We ran PBEsol on tantalum on the tungsten site in a sheet of tungsten telluride (dopant: Ta, 14.3%) and found that its workfunction is 4.9 eV. We ran PET-MAD-S 1.6 (machine-learned potential) on ordered TiSi0.5Ge0.5 (010) (space group C2/m, #12) (7.3 Å thick film) and found that its surface formation energy is 1.6 J/m². When Cd2PCl (11-20) (space group P3m1, #156) (8.6 Å thick film) is calculated with PBEsol, the E_vac − E_CBM is 4.5 eV. When KNa2Cl3 (space group Immm, #71) is calculated with r²SCAN+D3(BJ), the CBM effective mass is 0.42 mₑ. When fcc cobalt metal is calculated with PBEsol, the magnetic moment per atom is 1.7 μ_B/atom. Measurements on it find a net moment of 1.75 μB/atom (extrapolated to 0 K, by extrapolation from cubic alloys). We ran SevenNet-l3i5 (machine-learned potential) on the (10-10) surface of wurtzite ZnO (space group P63mc) (5.7 Å film) and found that its surface formation energy is 0.8 J/m². We ran PBE on a freestanding sheet of Pb4S3O (remark: doubtful: the cell and its end members may not have kept one structure) and found that its E_mix (reference: PbO and PbS sheets of the same type) is 96.56 meV/atom. When rutile zinc difluoride (110) (6.8 Å thick film) is calculated with r2SCAN, the valence band maximum below the vacuum level is 8.7 eV. When a freestanding sheet of ordered W0.5Mo0.5Se2 (space group Pmmn, #59) (1-layer-thick film) is calculated with BLYP, the E_vac − E_CBM is 3.4 eV. When CuZnSe2 (11-20) (space group R3m, #160) (5.8 Å thick film) is calculated with PBEsol, the near-Fermi-level density of states (DOS, window half-width ≈ 0.2 eV) is 0.890 states/eV per atom. When the (010) surface of In2Ga2AlP5 (space group Cm) (7.9 Å film) is calculated with HSE06@PBE, the E_vac − E_CBM is 3.8 eV. When TaSnS4 (space group P2/m, #10) is calculated with rev-vdW-DF2, the cell volume per atom is 22 Å³ per atom. When indium(II) selenide (010) (space group Pnnm, #58) (5.5 Å thick film) is calculated with PBE (remark: doubtful: it includes the strain energy of another functional's geometry), the surface formation energy is 0.3 J/m². We ran PBE on ordered Mo1.5W0.5Pt3Au3 (space group I4mm, #107) and found that its near-Fermi-level density of states (DOS, window half-width ≈ 0.4 eV) is 1.164 states/eV per atom, its spin polarization around the Fermi energy is 8.57 %, its largest on-site spin moment is 2.262 μ_B and its ΔE_mix vs. P4mm Mo2Pt3Au3 and P4mm W2Pt3Au3 is -27.73 meV/atom. We ran SevenNet-l3i5+D3(BJ) (machine-learned potential) on Hf2SnS6 (space group C2/m, #12) and found that its bulk modulus K is 43 GPa. We ran LDA on indium on the germanium site in ordered Ge1.5Si1.5N4 (space group R3, #146) (1 in every 6 substituted) (remark: doubtful) and found that its net μ_spin per cell is 0.405 μ_B and its largest on-site spin moment is 0.060 μ_B.